Computed values

formula; symmetry; case; experiment; theory; remark; result
ordered Ga0.5Al1.5O3; Ia-3, no. 206; -; Ga0.5Al1.5O3 (alloy, R-3c): band gap = 7.88 eV (film, XPS energy-loss onset); HSE06; -; "calculated smallest direct gap 6.40 eV; theoretical density 4.53 g/cm3; energy relative to competing phases 56 meV per atom"
InSnI3; Pnma, no. 62; -; -; r2SCAN; -; mean atomic volume 40.9 A^3/atom
ReIr3; P63/mmc; (0001) surface, slab: large; -; BEEF-vdW, on RPBE's structures; -; "BEEF-vdW oxygen adsorption energy E_ads -0.51 eV; ΔE_CO* (BEEF-vdW) -1.90 eV; ΔE_O* − ΔE_CO* (BEEF-vdW) 1.40 eV"
La3Cu3Sn2Se2; I213; (301) surface; -; r2SCAN; may be polar; specific surface energy 0.89 J/m^2